Computed values

| compound | symmetry | theory | largest local moment [μ_B] | volume magnetization μ0M [T] | min(E_non-FM) − EFM [meV per magnetic atom] | observed |
|---|---|---|---|---|---|---|
| CrTi2O6 | C2/m, #12 | r2SCAN+U | 1.85 | 0.28 | 2 | - |
| Bi2MnSe4 (manganese bismuth selenide) | C2/m, #12 | r2SCAN+rVV10 | 4.38 | 0.00 | -14 | ordered moment 3.45 μB (single crystal, for Mn, 4.2 K, single-crystal neutron diffraction) |